Simulation summary

According to DFT-PBEsol, the (100) surface of C49 TiSi2 in Cmcm (3.5 Å film) has a surface energy of 2.36 J/m2.
At the DFT-PBE level, a (010) slab of orthorhombic NbTaAsP in Imm2, no. 44 (film 3.4 angstroms in thickness) shows an electron affinity of 4.75 eV.
At the DFT-PBEsol level, orthorhombic W2Ti in Fmmm, no. 69 shows a density of states within about 0.2 eV of the Fermi level of 0.976 states/eV per atom and a mean Fermi velocity of 4.629 10⁵ m/s.
According to DFT-PBEsol, a neutral W vacancy in a sheet of WS2 (under +1.2% of biaxial strain in its plane, 36-atom cell) has a computed widest gap near the Fermi level of 0.630 eV and a computed gap between filled and empty levels of 0.203 eV.
According to MACE-MPA-0 (machine-learned potential), Ti3Co3Si2Ge in P-6 has a bulk modulus of 186 GPa.
At the DFT-r2SCAN level, a slab cut parallel to the (0001) plane of aluminum (around 7 Å in thickness) shows a computed band gap of 0.00 eV.
At the rev-vdW-DF2 level, a sheet of alpha-SnSe in Pnma (1 layer) shows a computed band gap of 0.99 eV. As measured, SnSe (alpha phase, Pnma) has a band gap of 1.4 eV (few layers, film, 6 layers, 4.2 K, scanning tunneling spectroscopy).
According to DFT-r2SCAN, a neutral Ge interstitial in Ca3Al2Ge2 in Immm (35-atom cell, from the pure elements) has a formation energy of 1.14 eV.
At the HSE06@PBE level, rhombohedral GaBNP in R3m, no. 160 shows a computed smallest direct gap of 1.532 eV.
At the DFT (LDA) level, a sheet of Bi3SbTe6 shows an electron affinity of 4.55 eV.
At the PET-MAD-S 1.6 (machine-learned potential) level, orthorhombic RuWP2 in Pmn2_1, no. 31 shows a volume of 14.0 Å³/atom.
According to PBEsol+D3, a slab cut parallel to the (11-20) plane of BeSiP2 (roughly 11 angstroms thick, using the ordered phase's crystallographic axes, outermost phosphorus atoms replaced by arsenic) has an electron affinity of 4.96 eV.